Task: estimate the r2SCAN meta-GGA result for orthorhombic CdZnTe2 (Pmc21, #26).
Answer: atomic volume 31.8 Å³ per atom

Task: estimate the PET-OMat-S (machine-learned potential) result for GaAl2N3 (I4/mmm) (-0.8% biaxial strain in the (001) plane).
Answer: atomic volume 8.8 Å³ per atom

Experimentally, LaAlGe (I41md) has a volume of 23.23 Å³/atom (diffraction).
Task: estimate the r2SCAN meta-GGA result for hexagonal LaAlGe (P-6m2, #187).
Answer: atomic volume 23.7 Å³ per atom

Task: estimate the r2SCAN meta-GGA result for trigonal Al6NP5 (P3m1, #156).
Answer: atomic volume 18.8 Å³ per atom